Calculated properties

In the lab, K2O (Fm-3m) shows a cohesive energy of 188.8 kcal/mol (experimental atomization energy per formula unit). antifluorite K2O (r2SCAN-optimized structure) was studied in AFQMC, where its cohesion energy equals 2.66 eV atom⁻¹.
When Ti2SnC (P63/mmc) is measured, the shear modulus is 83.9 GPa, the Young's modulus is 207.4 GPa and the Poisson's ratio is 0.24. Within vdW-DF2, Ti2SnC MAX phase is found to have an isotropic modulus of rigidity of 74.1 GPa, an E (polycrystalline average) of 182 GPa, an isotropic Poisson ratio ν of 0.229, a second-order elastic constant C11 of 217 GPa, a second-order elastic constant C12 of 72.1 GPa and a second-order elastic constant C13 of 53.3 GPa.